Simulation summary

When Hf2AlN MAX phase [P63/mmc] is calculated with r2SCAN+rVV10, the total magnetic moment per atom is 0.00 Bohr magnetons per atom.
We ran an optimally tuned hybrid (PBE-based, with a spin-orbit correction) on sodium tellurite (Na$_2$TeO$_3$) [P2$_1$/c] and found that its theoretical smallest vertical gap minus fundamental gap at the optimally tuned hybrid level is 0.05 eV.
We ran DFT-r2SCAN on ThCr2Si2-type KNi2Se2 [I4/mmm] and found that its theoretical band gap E$_g$ is 0.00 eV. In the lab, it shows a band gap of 0 eV (a metal, no gap).
When intermetallic LaRhGa$_4$ [Pmma] is calculated with r2SCAN+rVV10, the density ρ is 7.72 g cm⁻³, the E$_{hull}$ (compound itself excluded from the hull) is 65 meV atom⁻¹, the cohesive energy is 4.38 eV atom⁻¹ and the N(E$_F$) is 0.26 per eV per atom.
When magnesium vanadium oxide (MgVO$_3$) [Cmcm] is calculated with DFT-r2SCAN, the cell volume per atom is 13.9 Å^3/atom. Experiment gives MgVO3 (Cmmm) a volume of 13.88 Å³/atom (diffraction).
When a Ta$_2$SrSb$_2$O$_9$(103) slab [I4/mmm] is calculated with DFT-r2SCAN (remark: perhaps lowered by a distortion), the E$_{surf}$ is 0.69 J/m^2.
We ran DFT-r2SCAN on the (100) surface of cesium hafnium oxide (Cs$_2$HfO$_3$) [Cmcm] and found that its E$_{surf}$ is 0.34 J/m^2.
We ran DFT-PBEsol on titanium copper silicide (Ti$_2$CuSi$_4$) [Cmcm] and found that its e-ph-limited resistivity at 300 K, minimised over current direction is 21.96 μΩ·cm, its ρ$_{max}$/ρ$_{min}$ over crystal directions is 3.84, its phonon-limited electrical resistivity at 77 K from the Ziman formula is 2.02 μΩ·cm, its phonon-limited TCR at 300 K is 0.429 % per K, its Drude relaxation time at 300 K is 20.6 fs and its PBEsol plasma energy is 2.78 eV.